DFT results

Within DFT-HSE06, MgZrAuAg (F$\bar{4}$3m) (remark: without LO-TO splitting) is found to have an ω$_{max}$(Γ) of 238 1/cm.
Within DFT-PBEsol, CsRb3K2As2 (P3m1) (at 2 GPa) (remark: without LO-TO splitting) is found to have an ω$_{max}$(Γ) of 153 1/cm.
HfNb$_2$C$_3$ (P$\bar{3}$m1) was studied in MACE-MPA-0 (machine-learned potential) (remark: without LO-TO splitting), where its ω$_{max}$(Γ) equals 576 1/cm.
MgSnN$_2$ (magnesium tin nitride) (R3m) was studied in DFT-PBEsol (remark: without LO-TO splitting), where its ω$_{max}$(Γ) equals 666 1/cm.
Pb3C2Ge (Imm2) was studied in DFT-PBEsol (remark: without LO-TO splitting), where its ω$_{max}$(Γ) equals 475 1/cm.
CrNi$_2$Ag (P4/mmm) (pressure: 5 GPa) was studied in DFT-PBEsol (remark: without LO-TO splitting), where its ω$_{max}$(Γ) equals 318 1/cm.
Within HSE03, Co$_2$ZrGe$_2$ (I4/mmm) (remark: without LO-TO splitting) is found to have an ω$_{max}$(Γ) of 344 1/cm.
Within DFT-r2SCAN, LaCoBN (P4/nmm) (remark: without LO-TO splitting) is found to have an ω$_{max}$(Γ) of 908 1/cm.
Within r²SCAN+D3(BJ), Hf4TiS6Se4 (P3m1) (-0.5% uniaxial strain along [1-100]) (remark: without LO-TO splitting) is found to have an ω$_{max}$(Γ) of 333 1/cm.
In$_4$GaP$_4$As (I$\bar{4}$m2) was studied in GFN1-xTB (tight binding) (remark: without LO-TO splitting), where its ω$_{max}$(Γ) equals 362 1/cm.
zincblende gallium arsenide (F$\bar{4}$3m) (+3.6% strain applied along the [111] axis) was studied in DFT (LDA) (remark: without LO-TO splitting), where its ω$_{max}$(Γ) equals 269 1/cm. Experimentally, unstrained GaAs (F-43m) has a highest zone-centre phonon of 269.1 cm⁻¹ (polycrystal, 295 K, micro-Raman).
Within DFT-PBEsol, HfZr$_2$TiO$_8$ (Pm) (biaxially strained by +3% in the (001) plane, cell otherwise fixed) (remark: without LO-TO splitting) is found to have an ω$_{max}$(Γ) of 879 1/cm.